Cs2Cu2Sb2Se5 (P-1): theory against experiment

Volume
- calculated, r2SCAN+rVV10: 30.17 Å³/atom
- expt.: 30.42 Å³/atom (diffraction)